Calculated properties

fluorite zirconium oxide
functional: PW91
remark: doubtful: it includes the strain energy of another functional's geometry
ΔEf: -3.49 eV per atom
expt.: ZrO2 (monoclinic, P21/c): formation enthalpy -258.5 kcal/mol (298 K)

TiTa2C2Si [P-3m1]
functional: MACE-MPA-0 (machine-learned potential)
ΔEf: -0.59 eV per atom

ScAl5N6 [#156]
functional: LDA
remark: doubtful: it includes the strain energy of another functional's geometry
ΔEf: -1.71 eV per atom

SrTiO3 (strontium titanium oxide) [#99]
functional: MACE-MPA-0+D3(BJ) (machine-learned potential)
ΔEf: -3.39 eV per atom
expt.: SrTiO3 (perovskite, Pm-3m): formation enthalpy -1653 kJ/mol (galvanic cell measurements)

AgPbCrF6 [#163]
functional: PBE+U
ΔEf: -2.54 eV per atom

AuPd3Sn4 [#12]
functional: PET-OMat-S (machine-learned potential)
ΔEf: -0.43 eV per atom

MoWO5 [#107]
functional: r2SCAN
remark: doubtful: it includes the strain energy of another functional's geometry
ΔEf: -1.97 eV per atom

Ti2VC2Si [#186]
functional: PW91
remark: doubtful: it includes the strain energy of another functional's geometry
ΔEf: -0.82 eV per atom

Rb2IrF6 [#164]
functional: r2SCAN
ΔEf: -2.44 eV per atom

ordered MgSi0.5Ge0.5O3 [#8]
functional: PBEsol
ΔEf: -2.55 eV per atom

Nb4AsP3 [C2]
functional: PET-MAD-S 1.6 (machine-learned potential)
ΔEf: -1.02 eV per atom

ordered Mg2Ge0.5Sn0.5O4 [#156]
functional: SevenNet-0 (machine-learned potential)
ΔEf: -2.21 eV per atom

AgCrS2 [C2/m]
functional: PBE
remark: doubtful: it includes the strain energy of another functional's geometry
ΔEf: -0.58 eV per atom

PbSnSbBi [#160]
functional: PBE
ΔEf: 0.14 eV per atom

Ba2BiNbO6 [#123]
functional: WC
ΔEf: -2.50 eV per atom

Ge2SSe [R-3m]
functional: PBEsol
ΔEf: -0.26 eV per atom

PbSnMoO6 [P312]
functional: PBE
ΔEf: -1.63 eV per atom

BaCoNiAs2 [#119]
functional: LDA
remark: doubtful: it includes the strain energy of another functional's geometry
ΔEf: -0.65 eV per atom

ordered RuGe0.25Si0.75 [#146]
functional: rSCAN
ΔEf: -0.54 eV per atom

ordered In0.25Ga0.25Al0.5P [#8]
functional: LDA
remark: doubtful: it includes the strain energy of another functional's geometry
ΔEf: -0.44 eV per atom

ordered Sc0.5In0.5N [#33]
functional: rev-vdW-DF2
remark: doubtful: it includes the strain energy of another functional's geometry
ΔEf: -0.89 eV per atom

ZrVN2 [#166]
functional: TPSS
remark: doubtful: it includes the strain energy of another functional's geometry
ΔEf: -1.38 eV per atom

OsBC [#186]
functional: PBE
ΔEf: 0.49 eV per atom

Ni3Pb2S2 [#166]
functional: PBE
ΔEf: -0.33 eV per atom